Simulation summary

With PBE+D3(BJ), we obtain for CdO (cadmium oxide) (Fm-3m) a volume of 13.3 Å³ per atom. Experiment gives it a volume of 12.94 Å³/atom (diffraction).
With DFT-PBE, we obtain for AuAg9In2 (Cmmm) a volume of 18.6 Å³ per atom.
Calculations on Co5Ge2Si3 (P4/mmm) (under 6 GPa) with PET-OMat-S (machine-learned potential) yield a volume of 11.2 Å³ per atom.
With PET-MAD-S 1.6 (machine-learned potential), we obtain for SiGe3 (P6_3mc) a volume of 22.1 Å³ per atom.
Calculations on GaCdInO4 (R3m) with DFT (LDA) yield a volume of 12.4 Å³ per atom.
With PET-OMat-S (machine-learned potential), we obtain for TaNb2CO2 (Cm) (+0.5% uniaxial deformation along [010]) a volume of 11.5 Å³ per atom.
With DFT-r2SCAN, we obtain for Pb2ZrTiO6 (PZT 50/50) (P4/mmm) a volume of 13.2 Å³ per atom.
Calculations on ZnHg5Te6 (P31m) with Stillinger-Weber (force field) yield a volume of 32.8 Å³ per atom.
Calculations on LiAg2Al (Fm-3m) with DFT-PBE yield a volume of 16.0 Å³ per atom. Experimentally, LiAg2Al (Fm-3m) has a volume of 15.74 Å³/atom (diffraction).
With GFN1-xTB (tight binding), we obtain for Ga5AlN6 (Cm) (+4.5% biaxial strain in the (100) plane) a volume of 13.7 Å³ per atom.
With SevenNet-0 (machine-learned potential), we obtain for LaLuAl2O6 (I-42m) (at 1.5 GPa) a volume of 10.5 Å³ per atom.
Calculations on CdZn2O3 (P6_3mc) with DFT-PBEsol yield a volume of 13.1 Å³ per atom.